According to BLYP, Ca4ClPSe2 (space group I4/mmm) has a volume of 27.0 Å³/atom. At the HSE06+BSE level, AuIn3O6 (space group P-1) (at a pressure of 2 GPa) shows a binding energy of the lowest direct exciton of 0.932 eV. According to r2SCAN, Ca2I2MgO2 (space group C2/m) has an onset of strong absorption (10 per μm) of 4.896 eV, a reflectance at 589 nm of 12.17 %, a refractive index at 589 nm of 2.071, an extinction coefficient at 589 nm of 0.000, a refractive index at 193 nm of 2.787 and an extinction coefficient at 193 nm of 1.468. According to MACE-MPA-0 (machine-learned potential), BaAl4S7 (space group C2/c) has a shear modulus (Hill average) of 18.47 GPa, a Young's modulus (Hill average) of 47.73 GPa, a Poisson's ratio (Hill average) of 0.292, a longitudinal speed of sound in a polycrystal of 4.969 km/s, a transverse speed of sound in a polycrystal of 2.694 km/s and an elastic Debye temperature of 303.9 K. According to r2SCAN, Si4Ta3Zr3 (space group Amm2) has a density of 9.039 g/cm³, a mean distance to the nearest neighbour of 2.566 Å, a lattice constant a of 3.677 Å, a lattice constant b of 9.666 Å, a lattice constant c of 9.602 Å and a mean distance from the Zr site to its 6 nearest neighbours of 2.744 Å. According to PBEsol, Co4NiPd3 (space group Immm) has a density of states within about 0.2 eV of the Fermi level of 1.066 states/eV per atom, a spin polarisation near the Fermi level of -72.89 % and a largest spin moment on one atom of 1.859 μB. According to PET-MAD-S 1.6 (machine-learned potential), coesite (silicon(IV) oxide) (space group C2/c) (under biaxial strain of -1.6% in the (010) plane) has an energy relative to the unstrained cell of 4.269 meV/atom and a mean in-plane stress, positive in tension of -3.782 GPa. According to PET-OMAD-S (machine-learned potential), C4Cu2KRb (space group P-4m2) has a volume of 23.0 Å³/atom. According to PBEsol, CaHfN2 (space group I41/amd) has an elastic constant C44 of 44.41 GPa, a Poisson's ratio (Hill average) of 0.288, a longitudinal speed of sound in a polycrystal of 6.085 km/s, a transverse speed of sound in a polycrystal of 3.320 km/s and an elastic Debye temperature of 473.5 K. According to PBEsol, IrNiPd4 (space group Amm2) has a magnetic moment of 0.32 μB/atom. According to HSE06, CaNiSi2 (space group P63/mmc) (+2% uniaxial deformation along [0001], cell otherwise fixed) has a density of states within about 0.2 eV of the Fermi level of 0.248 states/eV per atom, an energy relative to the unstrained cell of 2.034 meV/atom and a uniaxial stress, positive in tension of 2.071 GPa. According to r2SCAN, Fe2NiPtSn4Ta4 (space group I-4) has an elastic constant C13 of 113.8 GPa, an elastic constant C33 of 305.6 GPa, an elastic constant C44 of 81.03 GPa, a Poisson's ratio (Hill average) of 0.293, a longitudinal speed of sound in a polycrystal of 4.937 km/s and a transverse speed of sound in a polycrystal of 2.673 km/s. According to rVV10, C6H6BrN (space group P21/m) (at a pressure of 3 GPa) (remark: doubtful: two programs disagree under rVV10) has an electron effective mass of 2.86 m_e. At the HSE06 level, CoPtTi6 (space group I4/mmm) (under biaxial strain of +2% in the (001) plane) (remark: doubtful: the average over energy may be far from the value at the Fermi level itself, and can even change the other way) shows a density of states within about 0.2 eV of the Fermi level of 0.860 states/eV per atom. According to AM05, TaAu2 (space group Immm) has a density of states within about 0.2 eV of the Fermi level of 0.433 states/eV per atom and a mean Fermi velocity of 4.519 10⁵ m/s. At the PET-OMat-S (machine-learned potential) level, Al5Co4Mo (space group P4/mmm) (remark: without LO-TO splitting) shows a highest zone-center phonon of 396 cm-1. According to r2SCAN, Pb7SSe4Te2 (space group R-3m) has a lattice constant a of 4.420 Å, a lattice constant c of 75.72 Å, a density of 7.984 g/cm³ and a mean distance to the nearest neighbour of 3.100 Å. At the PBEsol level, Ir5Ta (space group C2/m) shows a formation energy of -0.35 eV/atom. At the PBEsol level, Cu2Nb (space group Fd-3m) shows a bulk modulus of 182 GPa. At the HSE06 level, BeTe (space group F-43m) (+1.6% biaxial strain in the (111) plane, other dimensions held) shows a mean distance to the nearest neighbour of 2.449 Å, a shortest distance from Be to its first shell of neighbours of 2.449 Å and a longest distance from Be to its first shell of neighbours of 2.469 Å. According to r2SCAN, BaO6V4 (space group P4/mmm) (using the BaNb4O6 cell parameters) (remark: doubtful) has a reflectance at 589 nm of 31.50 %, a refractive index at 589 nm of 2.606, an extinction coefficient at 589 nm of 1.488, a refractive index at 193 nm of 1.949 and an extinction coefficient at 193 nm of 1.117. According to N12-SX, H6KMnNa (space group F-43m) (remark: doubtful) has a hole mass (harmonic mean over directions) of 1.779 m_e. According to PBEsol, GaTi5 (space group Cmmm) (using the Ti5Sn cell parameters) has an elastic Debye temperature of 347.2 K. According to r2SCAN, Ge4Ir8Li3Zn (space group I4/mmm) has a density of states within about 0.4 eV of the Fermi level of 0.209 states/eV per atom, a shear modulus (Hill average) of 91.21 GPa, a Young's modulus (Hill average) of 237.7 GPa, an elastic constant C11 of 363.2 GPa, an elastic constant C12 of 152.9 GPa and an elastic constant C13 of 115.2 GPa. At the r2SCAN level, Al2Ga2BP5 (space group R3m) (R3m order with 14% unlike pairs) shows a formation energy of -0.44 eV/atom. At the r2SCAN level, Fe6Ga2N (space group Fm-3m) shows a density of 7.788 g/cm³, a mean distance to the nearest neighbour of 2.105 Å, a lattice constant a of 7.469 Å and a mean distance from the Fe site to its first shell of neighbours of 1.951 Å. According to PET-MAD-S 1.6 (machine-learned potential), Sn7Ge5Si2 (space group Cm) has a bulk modulus of 51 GPa. At the r2SCAN level, Al6N2P3Sb (space group Pm) shows a theoretical band gap of 0.00 eV. At the HSE06 level, V5Ge (space group P-62m) shows a theoretical band gap of 0.00 eV. According to BLYP, BiCa2Sb3Sn4 (space group Pm) (at a pressure of 8 GPa) (remark: doubtful) has a density of states within about 0.2 eV of the Fermi level of 0.357 states/eV per atom. At the r2SCAN level, rock-salt yttrium monoselenide shows a lattice constant a of 5.760 Å, a density of 5.836 g/cm³, a mean distance to the nearest neighbour of 2.880 Å and a shortest distance from Y to another atom of 2.880 Å. Experimentally, it has a = 5.711 Å. At the MACE-MPA-0 (machine-learned potential) level, ZnTa4In5 (space group P4/mmm) shows a lowest optical phonon at the zone centre (negative if imaginary) of -40.28 cm⁻¹.